Calculated properties

Na2Ag4NbBiTe8 (Amm2) / r2SCAN (remark: doubtful: it includes the strain energy of another functional's geometry) / energy of mixing from NaAg2NbTe4 and NaAg2BiTe4 in the I-42m structure 4.296 meV/atom
Ni3In2Bi2 (C2/m), (001) surface, 5.2 Å film / BLYP / surface energy 0.24 J/m²
CrW$_{2}$HfN$_{2}$ (P4mm, tetragonal) / LDA / lattice constant a 3.027 Å / lattice constant c 7.499 Å / density 15.13 g/cm³ / mean distance to the nearest neighbour 2.093 Å / shortest distance between two atoms 1.920 Å
PdTeSe (P3m1), S substituting for Se, 1 in 9 / PET-OMat-S (machine-learned potential) / substitution energy 0.24 eV
InScGa2O6 (R3), Ge substituting for Sc, 1 in 4 / PBEsol / substitution energy 6.29 eV
Hf2Zr3N5 (C2/m), neutral Zr vacancy (site 1 of 2), 30-atom cell / revTPSS / density of states within about 0.4 eV of the Fermi level 0.253 states/eV per atom
3R-NbS$_{2}$, antimony substitutional on niobium, x_Sb = 8.33% / r2SCAN / density of states within about 0.4 eV of the Fermi level 0.475 states/eV per atom
V$_{2}$CO$_{2}$ (I-4m2, tetragonal), 2D form, 1-layer slab / PBE+D3(BJ) / net moment 0.15 μB per atom
Al$_{2}$Ni (Immm, orthorhombic), (0 0 1) facet, 16.0 Å thick layer / PBE / work function 4.11 eV
SnHfSe$_{2}$S$_{2}$ (P1, triclinic) / PBE / volume 22.7 Å³ per atom
ZnSnS$_{2}$, indium substitutional on tin in a sheet, x_In = 11.1% / HSE06 (remark: doubtful) / electron affinity 5.19 eV
Au2CuSn (P4mm), (110) surface, 10.1 Å film / PBEsol / mean distance to the nearest neighbour 2.704 Å / distance between the film's outermost nuclei 7.808 Å / shortest distance between two atoms 2.660 Å
GaPO$_{4}$ (I-4, tetragonal), arsenic substitutional on phosphorus, substitution level 1/5 / PBEsol (remark: doubtful: it includes the strain energy of another functional's geometry) / substitution energy 3.91 eV
PtIrTi$_{2}$Si$_{4}$ (Pm, monoclinic), zirconium substitutional on titanium (site 2 of 2), substitution level 1/8 / PBEsol / substitution energy 0.05 eV
Hf$_{2}$N$_{2}$O (I4/mmm, tetragonal), (1 0 1) facet, 3.7 Å thick layer / HSE06@PBE / electron affinity 1.95 eV
CaZnBiF (P4/nmm), (100) surface, 4.2 Å film / r2SCAN / surface energy 0.40 J/m²
Fe2P-type Ni$_{2}$P, (10-10) facet, 10.1 Å thick layer / r2SCAN / density of states within about 0.2 eV of the Fermi level 0.533 states/eV per atom
BiIn (P4/nmm, tetragonal) / PBE / density of states within about 0.4 eV of the Fermi level 0.367 states/eV per atom
Ti$_{2}$NO (R-3m, rhombohedral), (11-20) facet, 7.5 Å thick layer / PBE / calculated band gap 0.00 eV
Mn$_{2}$CrO$_{6}$ (Cmce, orthorhombic) / PBE+D3(BJ) / volume 11.0 Å³ per atom
PAsO$_{4}$ (Pnma, orthorhombic), 2D form, 2-layer slab / rev-vdW-DF2 / electron affinity 4.89 eV
Zn3CdSn2O8 (Pm) / PBEsol / mean electron mass 0.16 electron masses
rutile-type ZrO$_{2}$, (1 0 0) facet, 7.4 Å thick layer / PBE / calculated band gap 3.50 eV [expt.: bulk ZrO2 (P21/c): band gap 5.5 eV]
Mg14AgSb (P-6m2), neutral Mg interstitial, 32-atom cell, from the pure elements / r2SCAN / defect formation energy 1.36 eV